First-principles data

[r²SCAN] (213̄0)-oriented hexagonal Lu₆PtBi₂ surface in P6̄2m, hexagonal: γ_surf = 0.99 J/m2
[r²SCAN+rVV10] monoclinic AsSe₂ in C2, monoclinic: ρ = 4.87 g cm⁻³, decomposition energy (negative if stable) = 15 meV atom⁻¹, atomisation energy per atom = 2.92 eV atom⁻¹
[r²SCAN] (001)-oriented orthorhombic CoOs₃ surface in Pmmm, orthorhombic: γ_surf = 1.27 J/m2
[r²SCAN+rVV10] triclinic PdTeBrCl in P1̄, triclinic: lattice thermal conductivity along the a axis at 300 K from the Boltzmann transport equation with r2SCAN = 2.38 W m⁻¹ K⁻¹, phonon thermal conductivity along b at 300 K from r²SCAN Boltzmann transport calculations = 2.82 W m⁻¹ K⁻¹, κL,c(300 K) from DFT (r2SCAN) + phonon BTE = 1.09 W m⁻¹ K⁻¹, phonon mean free path at 50% cumulative lattice thermal conductivity at 300 K (BTE, r2SCAN) = 15.5 nm, directionally averaged lattice thermal conductivity κl at 300 K for a monoisotopic composition (Peierls–Boltzmann equation, r2SCAN) = 2.09 W m⁻¹ K⁻¹, four-phonon scattering rate of heat-carrying phonons normalized to their total rate at 300 K (Boltzmann equation, r2SCAN functional) = 10.0 %
[r²SCAN] orthorhombic Ni₄CuAl₃ in Cmmm, orthorhombic: heat of formation = -0.52 eV atom⁻¹
[r²SCAN] orthorhombic Sc₂SbSe in Pmmn, orthorhombic: shear modulus μ = 48 GPa, tensile modulus = 118 GPa
[r²SCAN+rVV10] monoclinic Na₂GeS₃ in P2₁/c, monoclinic: bulk elastic modulus = 23 GPa
[PBEsol] Ti3Al in P63/mmc: atomic volume = 16.1 Å^3/atom; vs measured: volume = 16.72 Å³/atom (300 K, diffraction)
[r²SCAN+rVV10] (011̄5)-oriented rhombohedral HgPb₂Sb₂ surface in R3̄m, rhombohedral: γ_surf = 0.31 J/m2
[r²SCAN] monoclinic La₄OsSi in P2₁/m, monoclinic: shear modulus μ = 19 GPa, tensile modulus = 51 GPa
[r²SCAN, with independent particles] WC-type HfS in P-6m2: imaginary part of the film's refractive index at 365 nm = 2.35, n_film(365 nm) = 2.75
[r²SCAN, harmonic] orthorhombic NaPbF₃ in Pnma, orthorhombic: lowest zone-center optical phonon frequency from r2SCAN (imaginary modes shown as negative) = -31 cm^-1, frequency of the top phonon branch at Γ at the r2SCAN level, ignoring LO-TO splitting = 359 cm^-1, DFT (r2SCAN) frequency of the lowest-lying period-doubling lattice mode (imaginary taken as negative) = -15 cm^-1, frequency of the most unstable phonon mode from r2SCAN (negative, or 0 if all modes are stable) = -31 cm^-1, highest r2SCAN phonon frequency = 413 cm^-1
[r²SCAN] Ti2PtN in Cmcm: heat of formation = -1.45 eV atom⁻¹
[r²SCAN+rVV10] tetragonal ErNi₂P₂ in I4/mmm, tetragonal: width of the hyperbolic energy window = 0.00 eV, chroma = 3, CIELAB lightness = 72, red–green coordinate a* = 3, CIE b* = 0.0, smallest principal plasma frequency ħω_p = 4.09 eV
[r²SCAN] La3ZnGa2 in P-3m1: magnetic moment = 0.00 μB per atom
[r²SCAN] Fe5GaGe2 in I4/mmm: atomic volume = 12.9 Å^3/atom
[r²SCAN+rVV10] Ga2TeSe2 in I41md, (110) surface (remark: may be polar): γ_surf = 0.71 J/m2
[r²SCAN+U] scheelite-type yttrium chromate(V): bulk elastic modulus = 156 GPa; vs measured: bulk modulus = 151 GPa (powder, XRD in diamond-anvil cell)
[r²SCAN] tetragonal NdCoSi in P4/nmm, tetragonal, no spin: atomic volume = 19.5 Å^3/atom
[r²SCAN] monoclinic Li₆Mg₃Tl in P2₁/m, monoclinic: ρ = 2.69 g cm⁻³, decomposition energy (negative if stable) = 29 meV atom⁻¹, atomisation energy per atom = 1.78 eV atom⁻¹, Fermi-level density of states = 0.35 per eV per atom
[perturbation theory (r²SCAN)] ZnIn2Te4 in I-4: ion-clamped dielectric constant passed to AMSET = 8.7
[r²SCAN] orthorhombic Ca₃MgSe₄ in Cmmm, orthorhombic, carriers: holes, per-atom: 0.05: SC transition temperature (r2SCAN, hole-doped, 0.05 h⁺/atom) = 0.0 K, superconducting Tc from an anisotropic r2SCAN calculation at a hole concentration of 0.05 per atom = 0.0 K, r2SCAN electron-phonon coupling constant λ at a doping of 0.05 holes per atom = 0.161, logarithmic average phonon frequency ω_log at 0.05 holes per atom in r2SCAN = 13.3 meV
[r²SCAN] trigonal HfIn₄C₄ in P3̄m1, trigonal: shear modulus μ = 68 GPa, tensile modulus = 171 GPa
[HSE06] orthorhombic La₂HfO₅ in Pnma, orthorhombic: atomic volume = 15.5 Å^3/atom